DFT results

RbHCl2 in I4/mcm / PET-OMat-S+D3(BJ) (machine-learned potential) / ΔHf -1.53 eV/atom
ZrPt2Se4Te2 in P3m1 / rVV10 / mean atomic volume 24.8 Å³ per atom
LiAgMgSiSe3Te in P1 / r2SCAN+SOC / computed Eg 1.71 eV
NaSrAt3 in P6_3/mmc, at p = 3 GPa / RS-DDH / computed smallest direct gap 2.912 eV
Ag5BrI4 in I4/mmm, (110) in-plane biaxial strain of +2%, no out-of-plane cell relaxation / r2SCAN+D4 / strain energy 5.960 meV per atom / avg. in-plane stress (+ = tension) 1.625 GPa
ScSeF in C2/m, +1.5% biaxial strain parallel to (001) / MACE-MPA-0+D3(BJ) (machine-learned potential) / mean atomic volume 18.2 Å³ per atom
HgTe in P4_2/mnm / PBEsol / Γ-point frequency of the computational cell's topmost phonon branch 138.8 1/cm
orthorhombic MgGeN2 / PBEsol / low-frequency dielectric constant 9.3
Cd2GeSiBi4 in I-4 / LDA (remark: doubtful: it includes the strain energy of another functional's geometry) / ΔHf 0.24 eV/atom
LaYIn2O6 in Pmn2_1 / vdW-DF3-opt2 / average electron effective mass 0.41 m_e
Ga7P4Sb3 in R3m / PBEsol / bulk modulus 66 GPa
KNa2P in Fm-3m / HSE12 / c44 17.49 GPa / isotropic Poisson ratio (VRH) 0.242 / aggregate compressional wave velocity VP 4.764 km s⁻¹ / shear sound speed (polycrystalline) 2.780 km s⁻¹ / ΘD (elastic) 322.2 K
Pb3CdSnTe5 in R3m / HSE06 (remark: doubtful: it includes the strain energy of another functional's geometry) / ΔHf -0.40 eV/atom
HfNi4 in I4/m / HISS / computed Eg 0.00 eV
RhPSe in P2_13 / r2SCAN+rVV10 / mean atomic volume 16.3 Å³ per atom
Pt in Fm-3m / N12 / density of electronic states g(E) within roughly 0.2 eV on either side of the Fermi level 1.895 states/eV per atom / average electron speed at the Fermi level 4.024 10⁵ m/s
In4GeSb2Se in I-42m, lattice parameters set to In4GeSb2Te values / CAM-B3LYP / computed Eg 2.00 eV
BaO4Br2 in Ccce / r2SCAN+D3(BJ) / frequency of the lowest Γ-point optical mode (negative values denote imaginary frequencies) 55.28 1/cm
InGa2Al3Sb6 in P3m1, -2% biaxial strain in the (11-20) plane / r2SCAN50 / computed Eg 2.77 eV
Na2Mg2SbBi in P4mm / PET-OMat-S (machine-learned potential) / frequency of the lowest Γ-point optical mode (negative values denote imaginary frequencies) 57.69 1/cm / orientation-averaged phonon thermal conductivity at 300 K 1.225 W/m·K / in-plane (⊥ c) lattice thermal conductivity at 300 K 1.456 W/m·K / c-axis lattice thermal conductivity at 300 K 0.764 W/m·K / Tr(κL)/3 at 300 K with zero isotopic mass variance 1.249 W/m·K
zinc-blende CdSe in F-43m, -3% biaxial strain parallel to (110) / bond-order (force field) / mean atomic volume 26.8 Å³ per atom; vs observed: unstrained CdSe (P63mc): volume = 28.05 Å³/atom (diffraction)
CaCu2SiSe4 in I-42m / r2SCAN+D3(BJ)-ATM / average electron effective mass 0.18 m_e
HgCdS2 in Cm / PBEsol+U / computed Eg 0.15 eV
Zr3AuAl3Si2 in P-62m / PBEsol / ΔHf -0.69 eV/atom